Computed values

Compound	Symmetry	Case	Theory	Volume [Å³ per atom]	experiment
Sn2GeS6	R-3	at 3 GPa	r2SCAN+rVV10	20.3	-
tetragonal yttrium dicarbide	I4/mmm	-1% [110] uniaxial strain	PET-OMat-S (machine-learned potential)	13.9	unstrained YC2 (I4/mmm): volume 13.95 Å³/atom (diffraction)
PtCu3	Pm-3m	under biaxial strain of +2% in the (110) plane	PBEsol	12.6	-
Zr3Ni4Ge2Si2	Immm	under biaxial strain of +2% in the (010) plane	HISS	14.7	-
GaInPAs	P222_1	-	PBEsol	23.9	-
Y3ZrO	Pm-3m	-	MS-PBEl	22.9	-
L21 Co2MnGa	-	-	PET-OMat-S (machine-learned potential)	11.5	-
CoPtPdCu	P4mm	all spins aligned parallel	PBEsol	13.0	-
MgZn3Se4	Pm	-	PBEsol	23.3	-
Cu2HgSiSeTe3	P1	-	PBEsol	26.4	-
Cd8Se3Te5	P3m1	-	SevenNet-0 (machine-learned potential)	34.0	-
Sr3WS6	C2/m	-	PBEsol	24.8	-
Mn3Pt12Cu	P4/mmm	-	r2SCAN+rVV10	14.6	-
LaNiSb2	P4/nmm	-	PBEsol	23.6	-
TaIrCu4	F-43m	-	optB88-vdW	12.8	-
hcp Hf	P63/mmc	-	PET-OMat-S (machine-learned potential)	22.4	volume 22.38 Å³/atom (diffraction)